DFT results

GGA-PBEsol gives scandium monoselenide (ScSe) [F4̄3m, no. 216] a volume of 26.5 Å³ per atom. When ScSe (Fm-3m) is measured, the volume is 20.09 Å³/atom (diffraction).
GGA-PBEsol predicts that ordered NaIn₀.₅Al₀.₅Se₂ [I4̄, no. 82] has a volume of 27.8 Å³ per atom.
GGA-PBEsol gives wurtzite lithium fluoride [P6₃mc, no. 186] a volume of 10.0 Å³ per atom. In experiments on LiF (Fm-3m), the volume is 8.17 Å³/atom (diffraction).
PET-OMat-S (machine-learned potential) gives Lu₂CuAu [Fm3̄m, no. 225] a volume of 20.7 Å³ per atom.
PET-OMat-S (machine-learned potential) predicts that Mo₂Pb₃Sb [Fmm2, no. 42] has a volume of 22.7 Å³ per atom.
HSE gives Ti₃Rh₂CoAl₃ [P6̄2m, no. 189] a volume of 14.5 Å³ per atom.
PET-OMAD-S (machine-learned potential) gives TiIrGe [F4̄3m, no. 216] a volume of 17.1 Å³ per atom.
HISS gives Zr₃N₂ [R3̄m, no. 166] a volume of 14.3 Å³ per atom.
r²SCAN predicts that Mg₃Cd₄S₅Se₂ [R3m, no. 160] has a volume of 25.2 Å³ per atom.
rVV10 gives Pb₂Sb₂STe₄ [R3m, no. 160] a volume of 33.9 Å³ per atom.
r²SCAN gives MgYPt₄ [F4̄3m, no. 216] a volume of 17.9 Å³ per atom.
GGA-PBEsol gives NiPt₃As₈ [R3̄, no. 148] a volume of 17.3 Å³ per atom.
LDA gives 2H-tantalum disulfide [P6₃/mmc, no. 194] (under biaxial strain of +3% in the (0001) plane) a volume of 18.6 Å³ per atom. In experiments on unstrained TaS2 (P63/mmc), the volume is 19.18 Å³/atom (diffraction).
MACE-MPA-0 (machine-learned potential) gives LaCoGa₅ [P4/mmm, no. 123] a volume of 18.9 Å³ per atom.
GGA-PBEsol gives Cu3Sn [I4/mmm] a volume of 13.8 Å³ per atom. Experimentally, Cu3Sn (Cmcm) has a volume of 14.27 Å³/atom (293 K, diffraction).
optB88-vdW predicts that CsYSeTe [R3m, no. 160] has a volume of 35.6 Å³ per atom.
LDA gives RuIrNi₂Al₄ [Pmm2, no. 25] a volume of 12.3 Å³ per atom.
TM gives Zr₂N [Pnnm, no. 58] a volume of 16.0 Å³ per atom.
r²SCAN gives CuAg₂In [I4/mmm, no. 139] a volume of 16.9 Å³ per atom.
r²SCAN predicts that Cs₂MgI₃Cl [Immm, no. 71] has a volume of 41.9 Å³ per atom.
r²SCAN predicts that FePSe [Pmn21] has a volume of 14.9 Å³ per atom.
GGA-PBEsol predicts that hexagonal Ti₃Sn has a volume of 17.4 Å³ per atom.
r²SCAN gives SnPb₃O₆ [R3, no. 146] a volume of 18.8 Å³ per atom.
HSE gives ZrAuZn₄ [P6/mmm, no. 191] (under biaxial strain of +0.8% in the (112̄0) plane) a volume of 16.5 Å³ per atom.
OFR2 predicts that Pd₂In [Fd3̄m, no. 227] has a volume of 17.3 Å³ per atom.
PET-OMat-S (machine-learned potential) gives ordered Mg₀.₂₅Hg₀.₂₅Zn₀.₅Se [P3m1, no. 156] a volume of 26.2 Å³ per atom.
vdW-DF2 predicts that MgCdZnSe3 [P1] has a volume of 28.4 Å³ per atom.
r²SCAN predicts that TaHfW₄Mo₂ [P4̄m2, no. 115] has a volume of 16.5 Å³ per atom.
BLYP predicts that La₂Rh [Pnnm, no. 58] has a volume of 35.1 Å³ per atom.
MACE-MPA-0 (machine-learned potential) gives cubic double perovskite strontium aluminum tantalate (at p = 4 GPa) a volume of 11.9 Å³ per atom.
PET-OMat-S (machine-learned potential) gives Cs₂KCu₃As₂ [R3̄m, no. 166] a volume of 30.2 Å³ per atom.
HSE predicts that ordered Cd₀.₂Zn₀.₈S₀.₄Te₀.₆ [R3m, no. 160] has a volume of 26.4 Å³ per atom.